Calculated properties

Formula, Symmetry, Case, Method, Remark, Top optical phonon [cm⁻¹], observed
AlHfIrMg, No. 216, -, HSE06 hybrid DFT, without LO-TO splitting, 335, -
CaO6SeZn2, No. 146, -, r2SCAN+D3(BJ), without LO-TO splitting, 728, -
Pb3S3Se2Zn2, No. 166, -, r2SCAN meta-GGA, without LO-TO splitting, 249, -
Pd2B, Pnnm, -, r2SCAN meta-GGA, without LO-TO splitting, 572, -
LiSnAs, P63mc, -, DFT (PBEsol), without LO-TO splitting, 267, -
AsNa2S4Sc, No. 10, -, r2SCAN meta-GGA, without LO-TO splitting, 325, -
Ba2FeLuO6, No. 225, -, LC-ωPBE, not the ground state; without LO-TO splitting, 766, -
AgF6GaRb, No. 5, -, DFT (PBEsol), without LO-TO splitting, 523, -
N2YZr, No. 166, -, MACE-MPA-0 (machine-learned potential), without LO-TO splitting, 497, -
HZnOF, Pnma, -, r2SCAN meta-GGA, without LO-TO splitting, 3689, -
S3Se2TeZr3, No. 146, -, HSE06+D3(BJ), without LO-TO splitting, 321, -
HfS6Sn2, No. 148, -, HSE06+D3(BJ), without LO-TO splitting, 343, -
CuNi2Si, No. 139, -, HSE06 hybrid DFT, without LO-TO splitting, 300, -
CoSb2-type IrN2, -, uniaxial [010] strain of -1.2%, DFT (PBEsol), without LO-TO splitting, 888, -
MgPb3O4, P-43m, -, MACE-MPA-0 (machine-learned potential), without LO-TO splitting, 394, -
alpha-O2Pb, -, uniaxial [100] strain of -0.5%, r2SCAN meta-GGA, without LO-TO splitting, 624, unstrained O2Pb (P42/mnm): highest zone-centre phonon = 653 cm⁻¹ (Raman)